Calculated properties

1. alpha-cristobalite germanium dioxide (P41212): LDA atomic volume 14 Å³/atom [expt.: GeO2 (P42/mnm): volume = 9.21 Å³/atom (diffraction)]
2. orthorhombic Nb5Cu (Cmmm): HISS atomic volume 17 Å³/atom
3. orthorhombic Sr2IrPtN2 (Pmmm): PBEsol atomic volume 18 Å³/atom
4. monoclinic InGaAt6 (C2): HSE06+D3(BJ) atomic volume 38 Å³/atom